{"compound": "Al2YSc3O9", "space_group": "P3m1", "method": "DFT-PBEsol", "atomic volume [Å³/atom]": 10.6}
{"compound": "InScO3", "space_group": "P3m1", "system": "biaxial ε_∥ = +1.2%, (11-20) plane", "method": "DFT-HSE06", "calculated band gap [eV]": 3.54}
{"compound": "Pt4Mn3Al", "space_group": "Im-3m", "method": "optB88-vdW", "remark": "not the ground state", "net spin moment [μB/atom]": 1.63}
{"compound": "LiH", "space_group": "Fm-3m", "method": "DFT-PBEsol", "total (electronic + ionic) dielectric constant": 14.0, "measured": "static permittivity 12.9"}
{"compound": "InGaAl2O6", "space_group": "R3", "system": "biaxial ε_∥ = -0.5%, (0001) plane", "method": "DFT-PBE", "lattice parameter a [angstrom]": 5.044, "lattice parameter c [angstrom]": 13.54, "density ρ [g/cm3]": 5.588, "mean nearest-neighbour distance [angstrom]": 1.921, "distance from aluminum to the closest atom in its first coordination shell [angstrom]": 1.882, "distance from Al to its farthest first-shell neighbor [angstrom]": 2.007}
{"compound": "InP", "space_group": "R-3m", "method": "DFT (LDA)", "elastic stiffness constant C33 [GPa]": 151.8, "elastic stiffness constant C44 [GPa]": 26.90}
{"compound": "CuCo2Se4", "space_group": "Fd-3m", "system": "using the CuCo2S4 cell parameters", "method": "DFT-PBE", "electronic DOS in a window of about ±0.4 eV centered on the Fermi energy [states/eV per atom]": 0.371}
{"compound": "rock-salt ScN", "space_group": "Fm-3m", "system": "ε_biax = +2.4% in the (001) plane, all other strains zero", "method": "SCAN", "total energy per atom referenced to zero strain [meV/atom]": 16.06, "direction-averaged in-plane stress σ_ip (positive for tension) [GPa]": 10.68}
{"compound": "BeSnSi2P4", "space_group": "I-4", "system": "at 4 GPa", "method": "LAK", "electronic DOS in a window of about ±0.2 eV centered on the Fermi energy [states/eV per atom]": 0.393}
{"compound": "K3AgCr2O8", "space_group": "P-3m1", "method": "SevenNet-0 (machine-learned potential)", "remark": "without LO-TO splitting", "highest phonon wavenumber at q = 0 (without LO–TO splitting) [cm-1]": 937}
{"compound": "Hf2ZrSnO8", "space_group": "P1", "system": "+0.8% uniaxial strain parallel to [001]", "method": "PET-OMat-S (machine-learned potential)", "total energy per atom referenced to zero strain [meV/atom]": 0.489, "tension-positive uniaxial stress [GPa]": 1.626}
{"compound": "In3GaTe2Se2", "space_group": "P3m1", "method": "r²SCAN+rVV10", "effective mass of electrons [m0]": 0.12}
{"compound": "NaIO2F2", "space_group": "Cmcm", "system": "+1.2% biaxial strain in the (010) plane", "method": "DFT-PBEsol", "distance from Na to its farthest first-shell neighbor [angstrom]": 2.383, "lattice strain perpendicular to the (010) planes [%]": -0.344}
{"compound": "wurtzite InN", "space_group": "P63mc", "system": "+0.75% biaxial strain in the (0001) plane", "method": "DFT-PBEsol", "remark": "without LO-TO splitting", "highest phonon wavenumber at q = 0 (without LO–TO splitting) [cm-1]": 553, "measured": "InN (F-43m): highest zone-centre phonon 457 cm⁻¹ (film, Raman scattering)"}
{"compound": "In2O3", "space_group": "Pnma", "method": "DFT-PBE", "atomic volume [Å³/atom]": 12.8, "measured": "In2O3 (R-3c): volume 12.61 Å³/atom (diffraction)"}
{"compound": "ordered Mg0.25Zn0.75Se", "space_group": "Pm-3m", "method": "SevenNet-l3i5 (machine-learned potential)", "atomic volume [Å³/atom]": 19.8}